According to HSE06, the (101) facet of Cu2SiSe4 (space group I-42m) (14.2 Å slab) has a DOS within ~0.2 eV of EF of 0.526 states/eV per atom.
At the HSE06 level, a neutral vacant sulfur site (VS) (site 3 of 3) in SbS (space group P-3m1) (36-site supercell) shows a calculated electronic gap between occupied and empty levels of 0.188 eV.
According to r²SCAN, V6GaRh (space group Pm-3) has a volume of 13.4 Å³/atom.
According to LDA, CrSeBr (space group Pmmn) has a calculated electronic band gap of 0.00 eV.
At the PET-MAD-S 1.6 (machine-learned potential) level, In8AlGaP6Sb4 (space group C2) shows an incompressibility of 57 GPa.
According to r2SCAN+SOC, silver at the aluminum position (AgAl) (site 3 of 4) in NbMoCoAl9 (space group P312) (1 of 27 replaced) has a substitutional energy of 1.28 eV.
According to LDA, Pb substituting for Sn in K2NbSnO6 (space group Fm-3m) (1 in 4) (remark: doubtful: it includes the strain energy of another functional's geometry) has a substitutional energy of 3.02 eV.
According to r2SCAN+rVV10, Sr3Fe2SnO9 (space group P-3) has a DOS within ~0.4 eV of EF of 0.082 states/eV per atom, an electron spin polarization in an energy window around EF of 83.73 % and a maximum site-projected spin moment of 3.356 Bohr magnetons.
According to optB88-vdW, the (11-20) facet of CoAuIn3 (space group P3m1) (4.5 Å slab) has a DOS within ~0.2 eV of EF of 0.737 states/eV per atom.
According to MACE-MPA-0 (machine-learned potential), Sc2Ti2Sn2N (space group I4/mmm) has an incompressibility of 68 GPa.
According to PBEsol+SOC, UAsS (space group P4/nmm) (remark: doubtful: the cells may be in different spin or electronic states, so their differences needn't come from the stated change) has a total magnetic moment per atom of 0.45 μB per atom. As measured, it has a saturation moment per atom of 0.39 μB (4.2 K, spontaneous moment from easy-axis magnetisation).
According to HSE06, the (100) facet of K2S3 (space group Cmc2_1) (10.8 Å slab) has a calculated minimum vertical band gap of 2.564 eV.